formula, symmetry, system, observed, method, remark, result
CsCl-type KH, "Pm-3m, no. 221", "(001) biaxial strain, ε = +2.4%", -, HSE06, without LO-TO splitting, ω_max(Γ) 349 cm-1
orthorhombic Co4CuAgAl2, "Cmmm, no. 65", -, -, r2SCAN, doubtful: the cell and its end members may not have kept one structure, enthalpy of mixing ΔH_mix from the I4/mmm end members Co2CuAl and Co2AgAl 12.92 meV atom⁻¹
trigonal ordered Ga0.875Al0.125S, "P3m1, no. 156", under uniaxial strain of -1% in the [11-20] direction, -, rVV10, -, strain energy 0.698 meV atom⁻¹; uniaxial stress (tension positive) -1.010 GPa
tetragonal HfAgPtZn, "I-4m2, no. 119", -, -, r²SCAN+SOC, -, volume per atom 16.7 A^3/atom
chalcopyrite CuAlS2, -, -, band gap = 3.5 eV (optical absorption and thermoreflectance), DSH, -, computed energy gap 3.90 eV
rhombohedral KLiSn2Br6, "R3, no. 146", -, -, PBEsol, -, enthalpy of formation -1.23 eV atom⁻¹
InGa2Al3As6, Pmm2, -, -, LDA, -, enthalpy of formation -0.38 eV atom⁻¹
monoclinic Cs3RbAu2P2, "Pm, no. 6", -, -, r²SCAN+SOC, -, volume per atom 34.3 A^3/atom